Computed values

formula & symmetry & case & theory & remark & result & expt. \\
\hline
Au12 Mg1 Pd3 & P4/mmm, no. 123 & - & DFT (r2SCAN) & - & a-axis length 4.074 Å; lattice parameter c 16.31 Å & - \\
Co3 Fe3 Ni1 & I4mm, no. 107 & - & PET-OMat-S (machine-learned potential) & - & compression modulus 166 GPa & - \\
wurtzite boron phosphide & P6$_{3}$mc, no. 186 & Pt$_\text{B}$ defect, substituted fraction x = 1/36 & DFT (r2SCAN) & doubtful & substitution energy 3.32 eV & - \\
Mg3HgTe4 & P-43m & - & AM05 & - & calculated width of the largest electronic gap close to E$_{F}$ 1.162 eV; calculated energy gap between occupied and unoccupied states 1.162 eV & - \\
MgPt2Si2 & C2/m & (010) surface, 10.3 Å film & HISS & - & calculated electronic band gap 0.00 eV & - \\
O1 Sr1 Y1 & C2/m, no. 12 & - & HISS & - & DOS near E$_{F}$ (about ±0.4 eV) 0.533 states/eV per atom & - \\
AuPd2InSn2 & - & (10-10) film, about 12 Å thick (on the ordered crystal's own axes), with Bi for the outermost Sn & DFT (r2SCAN) & - & DOS near E$_{F}$ (about ±0.2 eV) 0.305 states/eV per atom & - \\
Re3 S4 Ta1 Te4 & R3m, no. 160 & Sb$_\text{Ta}$ defect, substituted fraction x = 1/4 & MS-PBEl & doubtful: it includes the strain energy of another functional's geometry & substitution energy 2.74 eV & - \\
(100)-oriented Cu1 F6 Ni1 Sr1 surface & C2, no. 5 & 10.8 Å slab & r2SCAN+rVV10 & - & conduction band minimum below the vacuum level 5.36 eV & - \\
Cu2HgSnS4 & I-42m & Ge substituting for Cu, 1 in 8 & DFT (r2SCAN) & - & a-axis length 5.661 Å; lattice parameter c 11.05 Å; mean distance between the dopant and its 4 nearest neighbours 2.600 Å; relative change in volume per atom 3.733 % & - \\
Ni3Ge4 & C2/m & (001) surface, 9.3 Å film & HISS & - & calculated electronic band gap 0.00 eV & - \\
SrZnGa & Imm2 & - & hybrid DFT (HSE06) & doubtful: it includes the strain energy of another functional's geometry & heat of formation -0.38 eV atom⁻¹ & - \\
cubic copper nitride & - & Cl$_\text{N}$ defect, substituted fraction x = 1/8 & PET-MAD-S 1.6+D3(BJ) (machine-learned potential) & - & substitution energy 0.25 eV & - \\
full-Heusler TiNi$_{2}$Sn & - & Si$_\text{Sn}$ defect, substituted fraction x = 1/8 & MACE-MPA-0 (machine-learned potential) & - & substitution energy -0.87 eV & - \\
Ba2Cu3VS6 & C2/c & - & DFT (r2SCAN) & - & a-axis length 15.15 Å; cell parameter along the b axis 8.958 Å; lattice parameter c 10.64 Å; ∠(a, c) of the conventional cell 133.1 ° & - \\
Pd3AuSb8 & R-3 & (0001) surface, 11.3 Å film & optB88-vdW & - & electron work function 4.54 eV & - \\
Si2 V1 Zr2 & P4/mbm, no. 127 & - & MACE-MPA-0 (machine-learned potential) & - & V/N 17.0 Å^3/atom & - \\
(010)-oriented Ag1 La2 Si1 surface & P2$_{1}$/m, no. 11 & 8.8 Å slab & hybrid DFT (HSE06) & - & calculated electronic band gap 0.00 eV & - \\
Rb2KAu3Bi2 & R-3m & - & DFT (r2SCAN) & - & a-axis length 6.499 Å; lattice parameter c 22.34 Å & - \\
eulytine (bismuth orthosilicate) & - & Zn$_\text{Si}$ defect, substituted fraction x = 1/6 & hybrid DFT (HSE06) & - & calculated width of the largest electronic gap close to E$_{F}$ 4.400 eV; calculated energy gap between occupied and unoccupied states 0.302 eV; net spin magnetisation per cell 2 Bohr magnetons; largest atomic spin magnetic moment 0.148 Bohr magnetons & undoped Bi4Si3O12 (I-43d): optical gap 4.35 eV (single crystal, transmission cut-off wavelength) \\
Al1 Zn1 & P4/nmm, no. 129 & C$_\text{i}^{0}$ defect, 32-atom supercell & AM05 & doubtful & DOS near E$_{F}$ (about ±0.4 eV) 0.316 states/eV per atom & - \\
(100)-oriented N1 Ti1 Zr2 surface & Immm, no. 71 & 9.9 Å slab & hybrid DFT (HSE06) & doubtful: it includes the strain energy of another functional's geometry & E$_{surf}$ 2.40 J/m2 & - \\
C5 Ti8 & R$\bar{3}$m, no. 166 & Ir$_\text{Ti}$ defect (3-fold site), substituted fraction x = 1/16 & hybrid DFT (HSE06) & doubtful: it includes the strain energy of another functional's geometry & substitution energy 0.94 eV & - \\
Au5 Ga2 Zn2 & - & film with its surfaces parallel to the (001) planes, about 10 Å thick, orientation given in the ordered crystal's axes, with silver in place of the outermost gold & DFT-LDA & - & DOS near E$_{F}$ (about ±0.2 eV) 0.241 states/eV per atom & - \\